Computed values

| formula | symmetry | system | method | remark | result | experiment |
|---|---|---|---|---|---|---|
| triclinic ordered Hf0.5Zr0.5Cl4 | P1 | S_Cl defect (site 4 of 4), substituted fraction x = 1/24 | HSE06@PBE | - | calculated widest gap near the Fermi level 2.604 eV; calculated gap between filled and empty levels 2.015 eV; net spin moment of the cell 1 μB; largest spin moment on one atom 0.414 μB | - |
| tetragonal Al6TaTi | P4/mmm | V_Al[0] defect (next to 8 Al and 4 Ti), 32-atom supercell, elemental reference states | r²SCAN | - | formation energy 2.43 eV | - |
| orthorhombic Al2Ba3Si2 | Immm | V_Al[0] defect, 35-atom supercell, elemental reference states | PBE | doubtful: it includes the strain energy of another functional's geometry | formation energy 1.40 eV | - |
| rhombohedral silver thioarsenite (Ag3AsS3) | R3c | Si_As defect, substituted fraction x = 1/4 | PBEsol | - | lattice constant a 10.23 Å; lattice constant c 9.302 Å; mean distance from the doped site to its 3 nearest neighbours 2.214 Å; change in volume per atom -1.847 % | - |
| wurtzite indium phosphide | P6_3mc | (10-10) slab, film thickness 7.1 Å | RPBE+D3 | - | calculated smallest direct gap 1.342 eV | InP (P63mc): band gap = 1.42 eV (nanostructure, 300 K, photoluminescence) |
| LaTiNO2 | I212121 | - | HSE06 | - | calculated widest gap near the Fermi level 2.282 eV; calculated gap between filled and empty levels 2.282 eV | - |
| trigonal ordered Sn0.2Si0.8C | P3m1 | V_Si[0] defect (site 3 of 4), supercell size: 30 atoms | PBE | doubtful: the moment doesn't fit the electron count, so bands are partly filled on this k-mesh | net spin moment of the cell 0.720 μB; largest spin moment on one atom 0.070 μB | - |
| Cu3Ni2 | - | (001)-cut slab, approximately 12 Å thick, {110} in cubic notation, with rhodium replacing the outermost copper | PBEsol | - | work function 5.10 eV | - |
| SnZrS2Te2 | - | two-dimensional (2D) nanosheet | WC | - | density of states within about 0.4 eV of the Fermi level 0.297 states/eV per atom | - |
| rhombohedral AlGaMg3O6 | R3m | N_O defect (site 4 of 6), substituted fraction x = 1/24 | r²SCAN | doubtful: it includes the strain energy of another functional's geometry | substitution energy 4.45 eV | - |
| WC-type molybdenum phosphide | - | (11-20) slab, film thickness 9.6 Å | optB88-vdW | - | density of states within about 0.2 eV of the Fermi level 0.887 states/eV per atom | - |
| rhombohedral Zn2PI | R3m | two-dimensional (2D) nanosheet, number of layers: 4 | HSE06+D3(BJ) | doubtful: the run may have ended in a false, metastable or unconverged electronic or spin state | calculated band gap 1.72 eV | - |